Calculated properties

compound & space group & case & method & V/N [Å^3/atom] & expt. \\
\hline
Ta8C5 & R-3m & - & DFT-PBE & 13.2 & - \\
LiCoF4 & P21/c & +2% uniaxial strain along [010] & DFT-PBE & 11.2 & unstrained LiCoF4 (P21/c): volume 10.61 Å³/atom (diffraction) \\
monoclinic Pd2PSb2I & P21 & - & DFT-r2SCAN & 22.5 & - \\
villiaumite (NaF) & - & under 8 GPa pressure & MACE-MPA-0 (machine-learned potential) & 11.3 & NaF (Fm-3m) at ambient pressure: volume 12.49 Å³/atom (341 K, diffraction) \\
monoclinic ordered Sn0.5Ge0.5O2 & P21/c & - & PET-OMat-S (machine-learned potential) & 11.1 & - \\
orthorhombic ordered Ta0.5Nb0.5N & Pmm2 & - & PET-OMat-S (machine-learned potential) & 11.0 & - \\
hexagonal ordered W0.5Mo0.5S2 & P-6m2 & - & PET-OMAD-S+D3(BJ) (machine-learned potential) & 16.4 & - \\
h-ZrRuAs & - & - & MACE-MPA-0 (machine-learned potential) & 16.6 & - \\
Ag2ZnSnS4 & I-42m & +1.5% biaxial strain in the (110) plane & optB88-vdW & 24.3 & - \\
orthorhombic TmPrFe10 & Pmmm & - & DFT-PBE & 14.5 & - \\
Ba3HfSn2O9 & P4/mmm & - & DFT-r2SCAN & 14.2 & - \\
orthorhombic NbTi3O8 & Immm & - & GFN1-xTB (tight binding) & 9.4 & - \\
trigonal ZnSnN2 & P3m1 & - & rev-vdW-DF2 & 13.8 & - \\
monoclinic ZrSi2O6 & C2 & ε_[010] = +3.6%, uniaxial & PET-MAD-S 1.6 (machine-learned potential) & 16.1 & - \\
trigonal VW2CN2 & P3m1 & under 2 GPa pressure & DFT-PBEsol & 11.5 & - \\
wurtzite GaN & P63mc & +1.6% biaxial strain in the (11-20) plane & GFN1-xTB (tight binding) & 13.2 & unstrained GaN (P63mc): volume 11.52 Å³/atom (diffraction) \\